Calculated properties

formula; space group; system; functional; result; measured
AuGaO2; P63/mmc; -; r2SCAN; volume per atom 12.0 Å³/atom; -
MgZn2O3; #44; -; PBEsol, with HSE06's band energies; "thermopower magnitude at an electron density of 10¹⁸ cm⁻³ from the same model 290 μV/K; HSE06 electron DOS effective mass 0.30 m₀"; -
rock-salt strontium monotelluride; -; -; phonons at Γ and the response to a field (r2SCAN+rVV10); "static permittivity entered in the AMSET transport calculation 10.2; effective polar optical phonon energy 21 meV"; -
CsB3Se5; #4; -; r2SCAN+rVV10; E_form -0.44 eV per atom; -
KInSb4; #5; -; HSE06; theoretical minimum direct energy gap 1.64 eV; -
indium tellurate; #136; temperature: 300; r2SCAN; "κ_L along the highest-κ direction at 300 K (r2SCAN, BTE) 20.99 W/(m·K); isotopically pure average lattice thermal conductivity at 300 K (r2SCAN, BTE) 20.06 W/(m·K); four-phonon (4ph) share of scattering among the phonons responsible for heat transport at 300 K from the Peierls–Boltzmann equation in r2SCAN 5.4 %; r2SCAN BTE mean free path Λ_50 at 50% thermal conductivity accumulation at 300 K 74.8 nm; lattice thermal conductivity κ_a at 300 K from r2SCAN BTE calculations 19.39 W/(m·K); component of the lattice thermal conductivity tensor along b at 300 K (DFT-r2SCAN, BTE) 19.39 W/(m·K)"; -
ZnMoN2; #160; -; rev-vdW-DF2; magnetization M 0.00 μ_B/atom; -
PaNb3O10; P6mm; -; TASK; theoretical band gap E_g 2.67 eV; -
Ti6SiC4; Cmcm; (130) surface; r2SCAN; work function Φ 4.10 eV; -
Na3VOS3; #160; -; the Bethe-Salpeter equation for an X-ray absorption spectrum (on r2SCAN's bands); O K-edge XANES first-peak cross section (BSE) 2.52 Mb; -
Sc3C4; #128; -; r2SCAN; "ρ_calc 3.47 g/cm³; decomposition energy (negative if stable) 114 meV per atom; cohesive energy E_c 6.52 eV per atom; DOS at E_F 0.39 per eV per atom"; -
ZnSb2; #14; -; r2SCANh; "theoretical minimum direct energy gap 0.97 eV; ρ_calc 5.53 g/cm³; decomposition energy (negative if stable) -58 meV per atom"; -
SbTe2; P-3m1; -; r2SCAN+D4; magnetization M 0.00 μ_B/atom; -
Hg2VO3; #2; -; r2SCAN; theoretical band gap E_g 0.75 eV; -
2H-CuAlO2; P63/mmc; -; r2SCAN; clamped-ion permittivity ε_∞ computed with the r2SCAN functional 5.25; CuAlO2 (R-3m): electronic permittivity = 5.1 (single crystal, in the basal plane, fit to refractive-index dispersion from interference fringes)
ScIn(OCN)2(OH)4; #1; -; HSE06; theoretical band gap E_g 6.33 eV; -
yttrium orthoborate; #167; -; r2SCAN; magnetization M 0.00 μ_B/atom; -
ZnCoS2; #122; temperature: 300; r2SCAN+rVV10; "four-phonon (4ph) share of scattering among the phonons responsible for heat transport at 300 K from the Peierls–Boltzmann equation in r2SCAN 16.7 %; r2SCAN BTE mean free path Λ_50 at 50% thermal conductivity accumulation at 300 K 348.5 nm"; -
MgMnS2; #31; -; r2SCAN+rVV10, for one domain at 0 K; magnitude of the longitudinal piezoelectric coefficient d_33 along c 6.4 pC/N; -
Zr2Se5S; #6; start: r²SCAN; GW (G0W0@r2SCAN); theoretical band gap E_g 1.48 eV; -
MoAlGe; #151; -; r2SCAN; "ρ_calc 7.23 g/cm³; decomposition energy (negative if stable) -12 meV per atom; DOS at E_F 0.66 per eV per atom"; -
AuScO2; #166; -; r2SCAN; E_form -2.43 eV per atom; -
BaTlBi; #156; temperature: 300, bands: hse06, carriers: holes, doping: 19; perturbation theory (r2SCAN); ion-clamped dielectric constant passed to AMSET 19.8; -
Nb2Ni(115); #69; no spin; r2SCAN; surface energy σ 2.57 J/m²; -